Calculated properties

When Ba3FeC4 (space group #2) is calculated with HSE12, the calculated band-gap energy is 0.00 eV.
We ran r2SCAN meta-GGA on the Pb(Sn) defect in a sheet of SnPt2Se6 (substituted fraction x = 1/4) and found that its length of lattice vector a is 6.500 Å, its thickness between the outermost atoms is 2.839 Å, its mean distance between the dopant and its 6 nearest neighbours is 2.794 Å and its areal strain based on area per atom is 0.692 %.
We ran HSE06 hybrid DFT on the Co(Fe) defect in Sr2FeAsO6 (space group #87) (substituted fraction x = 1/4) (remark: not the ground state) and found that its highest spin magnetic moment among all atomic sites is 4.187 μ_B.
We ran DFT-LDA on the Si(Zn)[0] defect in zinc silicon nitride (space group #160) (28-atom supercell) and found that its calculated maximum gap around the Fermi energy is 1.548 eV and its calculated energy of the lowest unoccupied state relative to the highest occupied state is 1.548 eV.
When MgZnF2 (space group #166) is calculated with HSE06 hybrid DFT, the density of states within about 0.4 eV of the Fermi energy is 0.117 states/eV per atom.
When FrPbSb (space group #12) is calculated with optB86b-vdW, the density of states within about 0.2 eV of the Fermi energy is 0.189 states/eV per atom.
We ran r2SCAN meta-GGA on Y4AsSe3 (space group Cmmm) and found that its density of states within about 0.4 eV of the Fermi energy is 0.419 states/eV per atom.
We ran DFT (PBEsol) on ScIn2GaN4(010) surface (space group #12) (4.8 Å thick) and found that its surface energy σ is 2.13 J/m2.
We ran DFT (PBEsol) on Y4SiSe3(100) surface (space group #139) (11.4 Å thick) and found that its density of states within about 0.2 eV of the Fermi energy is 0.302 states/eV per atom.
When the V(Al)[0] defect in Cs2NaAlF6 (space group #225) (40-atom supercell) is calculated with PBEsol+SOC, the total spin moment per cell is 2.93 μ_B, the highest spin magnetic moment among all atomic sites is 0.320 μ_B and the maximum on-site orbital magnetic moment (absolute value) is 0.024 μ_B.
When TaNbGe4(110) surface (space group #12) (9.4 Å thick) is calculated with PET-OMat-S (machine-learned potential), the surface energy σ is 1.43 J/m2.
We ran vdW-DF3-opt2 on the (001) surface of SrPdIn (space group Pnma) (12.7 Å film) and found that its work function φ is 2.92 eV.
We ran DFT (PBEsol) on FeCo3Ni3 (space group #176) (remark: without LO-TO splitting) and found that its top zone-centre optical mode is 308 cm^-1.
When a neutral Zn vacancy in MgSn2ZnO4 (space group Pm) (32-atom cell, from the pure elements) is calculated with r2SCAN+rVV10, the ΔEf is 2.24 eV.
We ran SevenNet-0 (machine-learned potential) on Nb5Pt (space group P-1) and found that its volume is 17.8 Å^3/atom.
When the (110) surface of IrCoCuAl (space group F-43m) (8.2 Å film) is calculated with HSE03, the total magnetic moment per atom is 0.48 μB per atom.
When PtFe5 (space group #2) is calculated with HSE06 hybrid DFT, the volume is 12.9 Å^3/atom.
We ran mBEEF on La8AuZn2 (space group #12) (remark: doubtful: it includes the strain energy of another functional's geometry) and found that its formation energy per atom is -0.29 eV per atom.
Experimentally, BeSiN2 (Pna21) has a volume of 8.36 Å³/atom (diffraction). When chalcopyrite beryllium silicon nitride is calculated with PET-OMAD-S+D3(BJ) (machine-learned potential), the volume is 8.2 Å^3/atom.
When vanadium replacing magnesium in MgMoN2 (space group #194) (substituted fraction x = 1/8) is calculated with HSE06 hybrid DFT, the calculated maximum gap around the Fermi energy is 1.136 eV, the calculated energy of the lowest unoccupied state relative to the highest occupied state is 1.136 eV, the total spin moment per cell is 3 μ_B and the highest spin magnetic moment among all atomic sites is 2.284 μ_B.
When a (0001) film of RhPd (~9 Å slab cut parallel to the {0001} planes of the hexagonal parent structure) is calculated with DFT-LDA, the density of states within about 0.2 eV of the Fermi energy is 1.726 states/eV per atom.
When YHOSe(010) surface (space group #11) (5.9 Å thick) is calculated with r2SCAN+D3(BJ), the IP is 4.95 eV.
When the v(V)[0] defect in SbVO4 (space group #109) (24-atom cell, chemical potentials of the pure elements) is calculated with DFT (PBEsol), the ΔEf is 4.92 eV.
When the In(Sb)[0] defect (site 1 of 2) in In5AsSb4 (space group #12) (30-atom supercell) is calculated with HSE06 hybrid DFT, the density of states within about 0.4 eV of the Fermi energy is 0.436 states/eV per atom.